Computed values

Pt₃Rb₂S₄ (Fmmm)
functional: PBEsol
volume: 24.7 Å³ per atom
observed: volume 25.59 Å³/atom (diffraction)

Pt₅PdYb₂ (I4/mmm)
functional: r²SCAN
density of states within about 0.4 eV of the Fermi level: 4.198 states/eV per atom
shear modulus (Hill average): 64.84 GPa
Young's modulus (Hill average): 172.9 GPa
energy of mixing from YbPt3 and YbPd3 in the Pm-3m structure: -7.370 meV/atom
Poisson's ratio (Hill average): 0.334
longitudinal speed of sound in a polycrystal: 3.845 km/s

CoRhF6 (R-3)
functional: HSE06
largest spin moment on one atom: 2.784 μB

Ga₂Mg₂Ca₂Sr (R3̄m), (112̄0) facet, 7.3-Å-thick slab
functional: PBEsol
density of states within about 0.2 eV of the Fermi level: 0.898 states/eV per atom

Pb7S4Se3 (C2/m), neutral Se-on-Pb antisite (site 4 of 4), 42-atom cell, from the pure elements
functional: HSE06
formation energy: 2.33 eV

K₃OBr (P4/mbm)
functional: SCAN+rVV10
remark: doubtful: it includes the strain energy of another functional's geometry
formation energy: -1.59 eV per atom

Ba3Fe2PbO9 (P-3m1)
functional: PBEsol
computed band gap: 0.00 eV

PdRb₂F₆ (Fm3̄m), (111) facet, 19.8-Å-thick slab
functional: sX-LDA
computed smallest direct gap: 5.223 eV

CsGeBiBr₆ (P312), Te at the Br position (Te_Br), 1/18 substitution
functional: LDA
remark: doubtful: it includes the strain energy of another functional's geometry
substitution energy: 2.37 eV

GaAlAg₂Cl₂Br₆ (P1)
functional: PET-OMat-S (machine-learned potential)
bulk modulus: 5 GPa

Sn₂TiZrSe₈ (P3m1), Bi at the Sn position (Bi_Sn) (site 2 of 2), 1/6 substitution
functional: optB86b-vdW
computed gap between filled and empty levels: 0.000 eV

Mn2PtNi5 (Pbam), Ga substituting for Pt, 1 in 4
functional: PBEsol+DMFT
largest lasting moment of a d shell in the paramagnet: 3.526 μB
largest instantaneous moment of a d shell: 3.689 μB